How well do first-principles methods describe C6H6N4Ni (Pbcn)?

### Volume
| source | value | notes |
|---|---|---|
| r2SCAN+rVV10 | 9.62 Å³/atom | calculated |
| measured | 9.98 Å³/atom | 293 K, diffraction |